First-principles data

cesium rubidium zinc antimonide CsRbZn2Sb2 (space group P-3m1) | PBEsol+D3(BJ) | formation energy: -0.34 eV per atom
TiPt3 intermetallic (space group I4/mmm) | DFT-LDA | formation energy: -0.84 eV per atom
rubidium lithium mercury fluoride RbLiHgF6 (space group P312) | TPSS (remark: doubtful: it includes the strain energy of another functional's geometry) | formation energy: -1.74 eV per atom
Al7PSb6 (space group I-4m2) | PET-OMAD-S (machine-learned potential) | formation energy: -0.15 eV per atom
HfCoGa5 (space group P4/mmm) | GGA-PBEsol | formation energy: -0.41 eV per atom
barium thallium indium arsenide Ba4Tl3InAs4 (space group Cm) | PET-OMat-S (machine-learned potential) | formation energy: -0.72 eV per atom
KNa2Au3SbAs (space group R3m) | GGA-PBEsol | formation energy: -0.39 eV per atom
Rb2ThAu2Se4 (space group C2/m) | GGA-PBEsol | formation energy: -1.04 eV per atom
AsGaInN (space group Pmn2_1) | rev-vdW-DF2 | formation energy: -0.15 eV per atom
In5N2PAs2 (space group R3m) | r2SCAN meta-GGA | formation energy: -0.06 eV per atom
Cs4TeSe (space group P4/mmm) | vdW-DF-cx | formation energy: -1.30 eV per atom
Cu5In intermetallic (space group R32) | GGA-PBEsol | formation energy: 0.03 eV per atom
C3GeHf3Sn (space group Pmm2) | rVV10 | formation energy: -0.05 eV per atom
Hf2ZrS5Se (space group Cm) | r2SCAN+D3(BJ) | formation energy: -1.83 eV per atom
cadmium lead sulfide Cd3PbS4 (space group Pm-3m) | GGA-PBEsol | formation energy: -0.51 eV per atom
RhCu5 intermetallic (space group R32) | optB88-vdW (remark: doubtful: it includes the strain energy of another functional's geometry) | formation energy: 0.04 eV per atom
palladium silver oxide PdAgO2 (space group Pmna) | GGA-PBEsol (remark: doubtful) | formation energy: -0.32 eV per atom
As2In4NSb (space group P3m1) | PET-MAD-S 1.6 (machine-learned potential) | formation energy: -0.06 eV per atom
ISbTe (space group P3m1) | r2SCAN+D3(BJ) | formation energy: -0.38 eV per atom [experiment: ISbTe (C2/m): formation enthalpy = -55.9 kJ/mol (at 298 K, by electromotive force measurements)]
copper magnesium chloride Cu2MgCl4 (space group P-42m) | r2SCAN+D3(BJ) | formation energy: -1.21 eV per atom
ZrTi3Si4 (space group Pm) | GGA-PBEsol | formation energy: -0.87 eV per atom
Al2As3B4P3 (space group Cm) | MS-PBEl (remark: doubtful: it includes the strain energy of another functional's geometry) | formation energy: -0.15 eV per atom
W2CuNi (space group P4/mmm) | r2SCAN meta-GGA | formation energy: 0.28 eV per atom
CaMgIn intermetallic (space group P4/nmm) | PET-OMat-S (machine-learned potential) | formation energy: -0.34 eV per atom